How well do first-principles methods describe D8m Mo5Si3?

Bulk modulus. In the lab it is 242 GPa (single crystal, average of single-crystal elastic constants). Calculations give 245 GPa with the RPA on the bulk modulus (on r²SCAN's orbitals), 249 GPa with DFT-PBEsol, 256 GPa with DFT-r2SCAN and 261 GPa with r²SCAN+rVV10.

Lattice constant c. Experiment gives 4.903 Å (tetragonal D8m (W5Si3 type), 300 K, powder XRD refinement), 4.909 Å, 4.91 Å (D8m) and 4.87 Å (D8m). Calculations give 4.926 Å with optB88-vdW, 4.872 Å with PBE0, 4.843 Å with DFT-HSE06, 4.839 Å with DFT (LDA), 4.863 Å with PBE+D3, 5.028 Å with vdW-DF2, 4.895 Å with DFT-r2SCAN, 4.881 Å with r²SCAN+D4, 4.896 Å with vdW-DF3-opt2, 4.87 Å with DFT-PBEsol, 4.94 Å with LAK, 4.905 Å with r²SCAN-L, 4.919 Å with DFT-PBE and 4.917 Å with BEEF-vdW.

Band gap. Experiment gives 0 eV (metallic, no gap). Calculations give 0.00 eV with optB88-vdW, 0.00 eV with DFT-PBEsol, 0.00 eV with DFT-r2SCAN, 0.00 eV with MGGAC, 0.00 eV with DFT (LDA), 0.00 eV with AM05, 0.00 eV with vdW-DF2, 0.00 eV with r²SCAN+rVV10, 0.00 eV with SCAN, 0.00 eV with DFT-HSE06 and 0.00 eV with DFT-PBE.